2H-WTe2 (space group P63/mmc) / r2SCAN+D4 / magnetic moment 0.00 μB/atom
MnVO4 (space group Cmcm) / r2SCAN+U / formation energy -2.18 eV/atom
Ga2GeTe (space group I-42d), temperature: 900, carriers: electrons, doping: 19 / r2SCAN / share of polar phonons in the pure crystal's scattering of electrons at 900 K 75 % / rate at which polar phonons scatter electrons in the pure crystal at 900 K 26.2 per ps / conductivity with 10¹⁹ electrons per cm³ at 900 K by AMSET 403 S/cm / electrons' deformation potential 7.9 eV / electronic permittivity, as AMSET was given it 13.8 / static permittivity, as AMSET was given it 16.5
Sr2YTaO6 (space group P21/c) / r2SCAN / formation energy -3.47 eV/atom
Hf2CuGe4 (space group Cmcm), (170) surface / r2SCAN+rVV10 / surface energy 1.69 J/m2
Mg3Se2S (space group P-3m1) / HSEsol / theoretical band gap 2.79 eV
tetragonal bismuth nickel oxide (Bi₂NiO₆) (space group P4₂/mnm) / Boltzmann equation in r2SCAN (remark: without scattering by electrons or spins) / ratio of the best direction's lattice thermal conductivity to the worst's at 300 K by the Boltzmann equation in r2SCAN 1.04 / lattice thermal conductivity in its worst direction at 300 K by the Boltzmann equation in r2SCAN 9.66 W/(m K) / mean lattice thermal conductivity in r2SCAN at 300 K 9.8 W/(m K)
orthorhombic titanium vanadium oxide (Ti₂VO₄) (space group Cmmm) / r2SCAN+U / bulk modulus 174 GPa
Zr4Al2S (space group Amm2) / r2SCAN+rVV10, for the best-conducting or the mean polarisation (remark: above a zero of ε1 at 4.70 eV that is too damped to count) / energy of the lowest plasmon for the best-conducting or the mean polarisation 17.18 eV
KSc3Se4 (space group R-3m), spin-orbit: if heavy / anisotropic Eliashberg theory in r2SCAN / superconducting temperature by anisotropic Eliashberg theory in r2SCAN, with any correction for spin-orbit coupling 5.7 K
SrPbO2 (space group C2/c) / r2SCAN / magnetic moment 0.00 μB/atom
Sb2TeBr (space group R-3m) / HSEsol / theoretical least direct gap 0.19 eV / theoretical band gap with spin-orbit coupling 0.00 eV / density 5.78 g/cm³ / energy above competing phases 23 meV/atom
tetragonal copper magnesium tin telluride (Cu₂MgSnTe₄) (space group I4̄2m) / Boltzmann equation in r2SCAN+rVV10 / share of the lattice thermal conductivity that is tunnelling between modes at 300 K by the Boltzmann equation in r2SCAN 1.22 % / ratio of the best direction's lattice thermal conductivity to the worst's at 300 K by the Boltzmann equation in r2SCAN 1.26 / lattice thermal conductivity in its worst direction at 300 K by the Boltzmann equation in r2SCAN 5.09 W/(m K) / mean width of the phonons, as a share of their frequency, at 300 K by the Boltzmann equation in r2SCAN 1.54 % / mean lattice thermal conductivity at 300 K by the Boltzmann equation in r2SCAN 5.98 W/(m K)
cubic indium gallium phosphide (In₃GaP₄) (space group P4̄3m) / HSE06 / theoretical least direct gap 1.58 eV [observed: In0.75Ga0.25P (P63mc): band gap 1.6 eV (nanostructure, 10 K, photoluminescence assigned to band-to-band emission)]
trigonal GeTe₂ (space group P3̄m1) / r2SCAN, from the optical spectrum / plasma energy of the free electrons 8.26 eV
BaZnIn (space group C2/m) / r2SCAN / shear modulus 13 GPa / Young's modulus 32 GPa
orthorhombic AsCuGeTe (space group Pmn2₁) / r2SCAN / magnetic moment 0.00 μB/atom
orthorhombic intermetallic Ti₂Sn₃ (space group Cmce) / r2SCAN / density 7.17 g/cm³ / energy above competing phases -12 meV/atom / cohesive energy 4.13 eV/atom / states at Fermi level 0.39 per eV per atom
Heusler Fe₂GeMn / r2SCAN / density 8.19 g/cm³ / energy above competing phases 132 meV/atom / cohesive energy 4.10 eV/atom / states at Fermi level 0.58 per eV per atom
normal spinel Al₂MgO₄ / r2SCAN / lattice thermal conductivity along a at 300 K by the Boltzmann equation in r2SCAN 35.73 W/(m K) / lattice thermal conductivity along b at 300 K by the Boltzmann equation in r2SCAN 35.73 W/(m K) / lattice thermal conductivity along c at 300 K by the Boltzmann equation in r2SCAN 35.73 W/(m K) / free path beyond which half of the heat is carried at 300 K by the Boltzmann equation in r2SCAN 87.5 nm / mean lattice thermal conductivity with one isotope of each element at 300 K by the Boltzmann equation in r2SCAN 36.30 W/(m K) / share of the heat-carrying phonons' scattering that is by four-phonon collisions at 300 K by the Boltzmann equation in r2SCAN 3.0 % [observed: thermal conductivity 15 W/(m K) (ceramic), thermal conductivity 14.6 W/(m K) (spinel, 300 K)]
tetragonal intermetallic CePd₅Ag₂ (space group I4/mmm) / r2SCAN+rVV10 / magnetic moment 0.00 μB/atom
rhombohedral magnesium zirconium oxide (MgZrO₃) (space group R3̄) / r2SCAN / density 4.68 g/cm³ / energy above competing phases 70 meV/atom / cohesive energy 6.55 eV/atom
SrMg2P2 (space group P-3m1) / r2SCAN+rVV10 / lattice thermal conductivity in its best direction at 300 K by the Boltzmann equation in r2SCAN 8.41 W/(m K)
orthorhombic scandium tungsten oxide (Sc₃WO₇) (space group C222₁) / r2SCAN+U / formation energy -3.31 eV/atom
triclinic S₃Sb₃Se (space group P1̄) / r2SCAN+rVV10 / volume 27.6 Å³/atom
tetragonal intermetallic ZrCu₂Al₅ (space group I4/mmm) / r2SCAN / magnetic moment 0.00 μB/atom
YAlO3 (space group Pnma), temperature: 300 / Boltzmann equation in the hybrid HSE06 / mean lattice thermal conductivity at 300 K by the Boltzmann equation in HSE06 10.95 W/(m K) / lattice thermal conductivity in its worst direction at 300 K by the Boltzmann equation in HSE06 9.56 W/(m K) / ratio of the best direction's lattice thermal conductivity to the worst's at 300 K by the Boltzmann equation in HSE06 1.24 / mean width of the phonons, as a share of their frequency, at 300 K by the Boltzmann equation in HSE06 1.58 % / share of the lattice thermal conductivity that is tunnelling between modes at 300 K by the Boltzmann equation in HSE06 5.56 % [observed: thermal conductivity 11 W/(m K) (orthorhombic)]
monoclinic AsBePSn (100) surface (space group Cc) / r2SCAN+rVV10 (remark: may be polar) / surface energy 1.08 J/m2
PrMgPt (space group P-62m) / r2SCAN / density 8.70 g/cm³ / energy above competing phases -45 meV/atom / states at Fermi level 0.78 per eV per atom
triclinic Al₁₇N₃O₂₁ (space group P1) / a calculation of effective masses (r2SCAN on HSE06's structure, without spin-orbit coupling) / density-of-states mass of the electrons 0.39 mₑ / density-of-states mass of the holes 11.26 mₑ / mean hole mass 9.61 mₑ / electrons' least distance to the next band, among the states near their edge 1.58 eV / electron mass in the lightest direction 0.39 mₑ / electron mass in the heaviest direction 0.41 mₑ
triclinic sodium nickel oxide (Na₂Ni₃O₅) (space group P1̄) / r2SCAN+U (remark: without scattering by spins) / lattice thermal conductivity along a at 300 K by the Boltzmann equation in r2SCAN+U 11.15 W/(m K) / lattice thermal conductivity along b at 300 K by the Boltzmann equation in r2SCAN+U 8.75 W/(m K) / lattice thermal conductivity along c at 300 K by the Boltzmann equation in r2SCAN+U 7.43 W/(m K) / lattice thermal conductivity in its best direction at 300 K by the Boltzmann equation in r2SCAN+U 11.77 W/(m K) / mean lattice thermal conductivity with one isotope of each element at 300 K by the Boltzmann equation in r2SCAN+U 9.51 W/(m K)
rhombohedral lanthanum indium sulfide (La₃InS₆) (space group R3̄) / r2SCAN+rVV10 / bulk modulus 61 GPa